Computed values

| compound | space group | method | remark | maximum zone-center phonon frequency (no LO-TO splitting) [cm^-1] | lab value |
|---|---|---|---|---|---|
| Sr2CoTeO6 | R-3 | r2SCAN+U | without LO-TO splitting | 731 | Sr2CoTeO6 (P21/c): highest zone-centre phonon = 753 cm⁻¹ (powder, 295 K, unpolarised Raman scattering) |
| tetragonal Li2CaSiO4 | I-42m | r2SCANh | without LO-TO splitting | 901 | - |
| Cu3SbS3 | P212121 | r2SCAN+rVV10 | without LO-TO splitting | 351 | - |
| Ga2GeS | I-42d | r2SCAN+rVV10 | without LO-TO splitting | 302 | - |
| La3Sc5O12 | Ia-3d | HSE06+D3 | without LO-TO splitting | 743 | - |
| GeSi7 | R-3m | r2SCAN | without LO-TO splitting | 508 | - |
| ilmenite-type ZnGeO3 | R-3 | r2SCAN | without LO-TO splitting | 702 | - |
| GaS2 | P-1 | r2SCAN+D4 | without LO-TO splitting | 475 | - |